Simulation summary

We ran DFT (PBEsol) on LiSbTe2 [Pnnm, no. 58] and found that its relative energy vs. P-3m1 ordering is 29.94 meV/atom. We ran DFT (PBEsol) on Ti2CrN3 [C2/m, no. 12] and found that its minimum optical phonon frequency ω_min at the Γ point (imaginary modes negative) is 123.8 cm-1. We ran SCAN on HfTa2MoC4 [R3m] and found that its electronic DOS in a window of about ±0.2 eV centered on the Fermi energy is 0.310 states/eV per atom. We ran DFT (PBE) on Mg2AgSn2 [I41/amd, no. 141] and found that its heat of formation is -0.07 eV per atom. We ran DFT (PBE) on CdHgSbCl [P3m1, no. 156] (at 0.5 GPa) and found that its electronic DOS in a window of about ±0.2 eV centered on the Fermi energy is 0.223 states/eV per atom. We ran rVV10 on WMo3Te8 [Pmm2, no. 25] and found that its minimum optical phonon frequency ω_min at the Γ point (imaginary modes negative) is 22.30 cm-1. When BaMoP2O8 (C2/m) is measured, a = 8.178, b = 5.278, c = 7.802 Å (2 K, high-resolution neutron powder diffraction, on the paper's own axes). We ran DFT (PBEsol) on yavapaiite-type BaMoP2O8 and found that its unit-cell parameter a is 8.370 angstrom, its unit-cell parameter b is 5.268 angstrom, its lattice parameter c is 7.726 angstrom, its theoretical density is 4.136 g/cm^3, its mean nearest-neighbour (NN) spacing is 1.678 angstrom and its lattice angle β of the conventional cell is 93.94 deg. We ran PW91 on Sr2TiNbO6 [P4/mmm, no. 123] (+0.5% uniaxial strain along [100]) and found that its calculated band gap is 0.00 eV. We ran DFT (PBE) on ThCr2Si2-type BaCo2As2 [I4/mmm] and found that its heat of formation is -0.58 eV per atom. When EuZnS2 [R-3m] is calculated with DFT (PBE), the average Fermi velocity is 1.379 10⁵ m/s and the largest local magnetic moment (spin contribution) is 6.594 μB. Measurements on Ba2YNbO6 (Fm-3m) find a volume of 14.99 Å³/atom (diffraction). We ran DFT (PBE) on Ba2YNbO6 [Fm-3m] and found that its atomic volume is 15.5 A^3/atom. When CsLiTa2O6 [Pmm2, no. 25] is calculated with DFT (PBE), the direction-averaged hole mass m_h (harmonic mean) is 1.451 m₀. When ZrIr4Al [F-43m, no. 216] is calculated with SevenNet-l3i5 (machine-learned potential), the bulk modulus is 268 GPa. We ran r2SCAN meta-GGA on Ti2CN [C2/m] and found that its atomic volume is 9.8 A^3/atom. Experiment gives AlIn3P4 (alloy, P63mc) a band gap of 2.05 eV (nanostructure, 300 K, cathodoluminescence). When AlIn3P4 [P-43m, no. 215] (+2% uniaxial strain along [110], other dimensions held) is calculated with HSE06@PBE, the calculated lowest direct bandgap is 1.789 eV. We ran PBE+D3(BJ) on AlB3N4 [Imm2, no. 44] (at 1.5 GPa) and found that its CBM effective mass is 0.73 m₀.